First-principles data

According to LDA, MnCl2 (space group C2/m) (-3.6% biaxial strain in the (001) plane, other dimensions held) has a theoretical E_gap of 1.39 eV.
At the GGA-PBEsol level, ZnSe (space group P63mc) (at the lattice parameters of ZnS) shows a theoretical E_gap of 1.94 eV. Measurements on unstrained ZnSe (wurtzite, P63mc) find a band gap of 2.8 eV (300 K, direct).
According to r2SCAN+D3(BJ), TiOCl (space group Pmmn) (-1.5% biaxial strain in the (001) plane) has an average volume per atom of 15.9 Å³/atom. When unstrained TiOCl (Pmmn) is measured, the volume is 17.14 Å³/atom (diffraction).
At the PET-OMat-S (machine-learned potential) level, Zn3P2 (space group Ia-3) shows an enthalpy of formation of -0.18 eV per atom. Experimentally, Zn3P2 (P42/nmc) has a formation enthalpy of -159 kJ/mol (298 K, relative to white phosphorus).
According to GGA-PBEsol, ScAlO3 (space group R3c) has an average volume per atom of 9.8 Å³/atom. Experiment gives ScAlO3 (Pnma) a volume of 9.30 Å³/atom (283 K, diffraction).
At the GGA-PBEsol level, In2GaAlO4 (space group P-3m1) shows a VRH shear modulus G of 84.82 GPa, a polycrystalline Young's modulus (Hill) of 214.8 GPa, an elastic stiffness constant C11 of 286.6 GPa, an elastic stiffness constant C12 of 90.22 GPa, an elastic stiffness constant C13 of 53.76 GPa and an elastic stiffness constant C33 of 417.0 GPa.
According to GGA-PBE, K2TaNbO6 (space group P4/mmm) (remark: doubtful: it includes the strain energy of another functional's geometry) has an enthalpy of formation of -2.57 eV per atom.
According to GGA-PBEsol, In3Ga2P5 (space group R3m) (-3% biaxial strain parallel to (0001)) has a hole effective mass (harmonic mean over directions) of 0.179 mₑ, a strain energy Es of 20.98 meV/atom and an average of the two in-plane principal stresses (tension taken as positive) of -4.947 GPa.